DFT results

CaSO4 [F-43m], +1% uniaxial strain along [111] / DFT-HSE06 / calculated VBM–CBM gap 6.55 eV
TiVGe4 [F222], -2.4% biaxial strain in the (001) plane / RPBE / calculated VBM–CBM gap 0.00 eV
KLaSn2O6 [P4/mmm] / PBE+U / calculated VBM–CBM gap 1.34 eV
antifluorite Na2S [Fm-3m], +1% biaxial strain in the (001) plane, other dimensions held / GW (G₀W₀@PBE) / calculated VBM–CBM gap 4.08 eV
TaYO$_4$ [P$\bar{4}$m2] / DFT-PBEsol / calculated VBM–CBM gap 2.32 eV [measured: TaYO4 (phase not stated): optical gap 5.0 eV (luminescence excitation spectrum)]
Sr2PdO3 [Immm] / HSE06@PBE / calculated VBM–CBM gap 1.94 eV
ordered Ba$_{0.5}$Sr$_{0.5}$HfO$_3$ [P4/mmm] / GW (G₀W₀@PBE) / calculated VBM–CBM gap 5.13 eV
Al$_5$Ru$_3$Mo$_3$ [Cm], -2.4% biaxial strain in the (001) plane / DFT-PBEsol / calculated VBM–CBM gap 0.00 eV
matlockite PbFCl, +3% biaxial strain in the (001) plane / HSE06@PBE / calculated VBM–CBM gap 4.51 eV [measured: unstrained PbFCl (P4/nmm): band gap 5.2 eV (single crystal, reflection spectroscopy)]
CdZnSSe [Pmm2], +1.6% uniaxial strain along [001], other dimensions held / DFT-PBE / calculated VBM–CBM gap 0.81 eV [measured: Cd0.5Zn0.5S0.5Se0.5 (wurtzite, P63mc): band gap 2.45 eV (film, 300 K, optical transmission)]
K$_3$As [Fm$\bar{3}$m], +2% biaxial strain in the (110) plane / GW (G₀W₀@PBEsol) / calculated VBM–CBM gap 1.12 eV
ordered Si$_{0.5}$Ge$_{0.5}$ [P$\bar{6}$m2], -0.5% biaxial strain in the (10-10) plane / DFT-PBEsol / calculated VBM–CBM gap 0.23 eV [measured: Si0.5Ge0.5 (alloy, amorphous): optical gap 1.43 eV (film, hydrogenated a-Si,Ge:H, about 50 at.% Ge, magnetron sputtered, Tauc plot)]
VSr$_2$ScO$_6$ [P4/mmm], at 4 GPa / DFT-PBEsol / calculated VBM–CBM gap 0.00 eV
AlGa$_5$PAs$_5$ [P3m1], +0.5% uniaxial strain along [1-100] / DFT-PBE / calculated VBM–CBM gap 0.45 eV
ZrPtS4 [P2/m], -1.5% biaxial strain in the (100) plane / PBE0@PBE / calculated VBM–CBM gap 1.76 eV
VNbTi$_2$Si$_8$ [Pmm2] / revTPSS / calculated VBM–CBM gap 0.00 eV